trigonal CuTiS₂ (#164) / GGA-PBEsol / mass density: 4.988 g/cm3 / avg. NN distance rNN: 2.440 angstrom / cell length a: 3.413 angstrom / lattice constant c: 5.792 angstrom / Cu-site bond length averaged over the 6 nearest neighbours: 2.435 angstrom
tetragonal HfZrSi₂O₈ (#119) / PET-OMAD-S (machine-learned potential) / transverse acoustic velocity vT in polycrystalline form: 4.223 km s⁻¹ / Debye characteristic temperature from elastic data: 634.7 K
tetragonal ordered Hf₀.₇₅Ti₀.₂₅H₂ (#139) / PET-OMAD-S (machine-learned potential) / Debye characteristic temperature from elastic data: 231.0 K
antifluorite Li₂Se / GGA-PBE / directionally averaged hole effective mass (harmonic mean): 0.582 m0
Ir / GGA-PBEsol / incompressibility: 391 GPa [measured: bulk modulus 355 GPa (fcc)]
CdZn2SSe2 (I-4m2) / WC / calculated band gap Eg: 1.0 eV
rhombohedral GaBP₂ (#160) / GGA-PBEsol / calculated Eg^dir: 1.221 eV
rhombohedral Al4C3 (R-3m), at 5 GPa / GGA-PBEsol / incompressibility: 185 GPa [measured: Al4C3 (R-3m) at ambient pressure: bulk modulus 233 GPa]
theta-TaN, +0.75% uniaxial strain along [1-100] / GGA-PBE / volume per atom: 11 Å3/atom [measured: unstrained TaN (P-6m2): volume 10.78 Å³/atom (diffraction)]
BeZnS2 (P3m1), -2% uniaxial strain along [0001] / SevenNet-0 (machine-learned potential) / volume per atom: 17 Å3/atom
rock-salt CaS (Fm-3m) / PBEsol on HSE06 bands + SOC / isotropically averaged electron mobility μe at 300 K: 79.59 cm²/Vs
cubic WRuSi (#216) / GGA-PBEsol / volume per atom: 16 Å3/atom